Calculated properties

aluminum tantalate in Pbcn, #60 by r2SCAN => atomic volume 10 Å^3/atom [measured: volume 10.06 Å³/atom (diffraction)]
Pnma MoO3(100) on Cmce P(010) by r2SCAN+rVV10 => ideal work of separation (W_sep) 0.255 J/m², shortest distance across the interface 2.96 Å, interface dipole 1.74 eV
amorphous Y2Zn2O5 on top of 4H-SiC by r2SCAN with hybrid band edges (remark: a learned potential made the glass) => ΔEv (barrier for holes) 2.42 eV
CdMg2Se3(010) in Cc, #9 by r2SCAN => surface energy σ 0.5 J/m²
Pd2B(110)/Bi2Se3(0001) junction by r2SCAN+rVV10 => shortest distance across the interface 2.53 Å, interface dipole -0.339 eV
Fddd Ag2SO4(011) on R3m BaTiO3(11-20) by r2SCAN+rVV10 => ideal work of separation (W_sep) 1.28 J/m², shortest distance across the interface 2.31 Å, interface dipole -0.327 eV
TiC(100)/Sr3SiO(010) junction by r2SCAN+rVV10 (remark: this method failed a lab check: work of separation) => ideal work of separation (W_sep) 1.22 J/m²
InS(100)/TiO2(101) (I41/amd) heterostructure by r2SCAN+rVV10 with HSE06 band edges => hole barrier from the film into the substrate 0.0952 eV, electron barrier from the substrate into the film -1.61 eV
SnSb2Te4(0001) with a hexagonal Co(0001) overlayer by r2SCAN+rVV10 with HSE06 band edges (remark: this method failed a lab check: a barrier's change between two metals on one substrate) => n-type Schottky barrier height -0.294 eV, p-type Schottky barrier height 0.513 eV
CaPtF6(01-12)/HfO2(011) (Pbca) heterostructure by r2SCAN+rVV10 with HSE06 band edges => hole barrier from the film into the substrate -0.897 eV, electron barrier from the substrate into the film -2.26 eV
ZrSi2(021)/SrSn2As2(0001) junction by r2SCAN+rVV10 => ideal work of separation (W_sep) 0.893 J/m², shortest distance across the interface 2.67 Å, contact potential difference Φ(film) − Φ(substrate) 1.13 eV
SnTe(100)/GeSb2Te4(0001) heterostructure, fit 2 by r2SCAN+rVV10 with HSE06 band edges => hole barrier from the film into the substrate 0.507 eV, electron barrier from the substrate into the film 0.534 eV
R-3m BaNiF6(11-20) on R-3m NaRhO2(10-14) by r2SCAN+rVV10 => ideal work of separation (W_sep) 1.44 J/m², shortest distance across the interface 2.01 Å, interface dipole 3.07 eV
zinc-blende BN(100)/Ca3VN3(100) junction by r2SCAN+rVV10 => ideal work of separation (W_sep) 2.50 J/m², shortest distance across the interface 1.48 Å, interface dipole 3.18 eV
BAsO4(100) with an InTe(100) overlayer by r2SCAN+rVV10 with HSE06 band edges (remark: this method failed a lab check: a barrier's change between two metals on one substrate) => n-type Schottky barrier height 0.356 eV, p-type Schottky barrier height 6.39 eV
Al3Ti4Zr6Sb3 in P-62m, #189 by r2SCAN => bulk modulus B 117 GPa